Compound  Space group  System  Theory  Remark  Result  expt.
SrSnO3  P63mc  -  DFT-PBE  -  average electron effective mass 0.38 m_0  -
B2 TiRu  Pm-3m  +1% uniaxial strain along [001]  DFT-PBE  -  average volume per atom 14.7 Å³/atom  unstrained TiRu (Pm-3m): volume 14.42 Å³/atom (diffraction)
Nb1 O6 Sc2 Sr1  R32, #155  -  DFT-PBE  -  average volume per atom 13.1 Å³/atom  -
As1 Cl1 Cu2  P3m1, #156  -  DFT-PBEsol  -  electronic DOS in a window of about ±0.2 eV centered on the Fermi energy 0.375 states/eV per atom; avg. Fermi velocity v_F 4.986 10⁵ m/s  -
marcasite-type RuTe₂  Pnnm, #58  -  PET-OMat-S (machine-learned potential)  without LO-TO splitting  ω_max(Γ) 227 cm^-1  RuTe2 (Pa-3): highest zone-centre phonon 247 cm⁻¹ (single crystal, 80 K, far-infrared reflectance peak)
Cd1 Cu2 O4 Sn1  C2/m, #12  -2% (001) biaxial strain  DFT-PBEsol  -  maximum distance from O to its first-shell neighbors 2.254 Å; strain perpendicular to the (001) plane 2.221 %  -
Ba1 O6 Pb1 Ti2  Amm2, #38  biaxially strained by +1.5% in the (001) plane, cell otherwise fixed  DFT-PBE  -  average electron effective mass 0.94 m_0  -
alpha-Bi₂Se₃  -  -  r²SCAN+D4  -  hole effective mass (harmonic mean over directions) 0.326 m_0; isotropic shear modulus μ (Hill approximation) 19.75 GPa; VRH Young's modulus 49.20 GPa; elastic stiffness c11 84.81 GPa; elastic stiffness c12 24.24 GPa  hole mass 0.12 m_e; Bi2Se3 (R-3m): Young's modulus 58.6 GPa (thin film on sapphire, approximate value)